cubic CoTi intermetallic in #221 by PET-OMat-S (machine-learned potential) => shear modulus (Hill average) 62.05 GPa, Young's modulus (Hill average) 163.1 GPa, elastic constant C11 221.3 GPa, elastic constant C12 108.4 GPa, elastic constant C44 66.10 GPa, Poisson's ratio (Hill average) 0.314; vs lab value: shear modulus = 54 GPa, Young's modulus = 143 GPa, C11 = 203 GPa (rectangular parallelepiped resonance), C12 = 129 GPa (rectangular parallelepiped resonance), C44 = 68 GPa (rectangular parallelepiped resonance)
monoclinic MgZnW2O8 (magnesium zinc tungsten oxide) in #3, vanadium atom occupying a tungsten lattice site (site 1 of 2), substituted fraction x = 1/8 by GGA-PBE => lattice constant a 4.722 Å, lattice constant b 5.783 Å, lattice constant c 4.954 Å, mean distance from the doped site to its 6 nearest neighbours 1.943 Å, change in volume per atom -0.641 %
t-ZrO2 by r2SCAN meta-GGA (remark: doubtful) => hole mass (harmonic mean over directions) 1.473 m_e
tetragonal TiHfSiGeO8 in #119 by MS2 => hole mass (harmonic mean over directions) 2.250 m_e
orthorhombic AlSb (aluminum antimonide) in #63, (110) facet, film thickness 12.5 Å by GGA-PBEsol => mean distance to the nearest neighbour 2.750 Å, distance between the film's outermost nuclei 11.35 Å, shortest distance between two atoms 2.715 Å
hexagonal SnMoS4 (tin molybdenum sulfide) in #187, chlorine atom occupying a sulfur lattice site (next to 3 Sn), x_Cl = 25% by PBE+D3(BJ) => calculated gap between filled and empty levels 0.000 eV
PtNi3Ge2Si2 in P4mm, under -1% of biaxial strain in the (001) plane by GGA-PBEsol => density of states within about 0.4 eV of the Fermi level 0.304 states/eV per atom
monoclinic InAlPSb in #8 by GGA-PBE => mean electron mass 0.06 m_e
CsCl-type SiRu in Pm-3m, (110) surface, 6.2 Å film by r2SCAN meta-GGA => work function 4.88 eV
orthorhombic AlB2N2P(100) slab in #44, film thickness 6.7 Å by PBE+D3 => electron affinity 4.13 eV
orthorhombic K2Au3 intermetallic in #71, (100) facet, film thickness 9.7 Å by GGA-PBE => density of states within about 0.2 eV of the Fermi level 0.170 states/eV per atom
tetragonal MoFeCuMg intermetallic in #99, (110) facet, film thickness 3.7 Å by GGA-PBEsol => net moment 0.66 μB/atom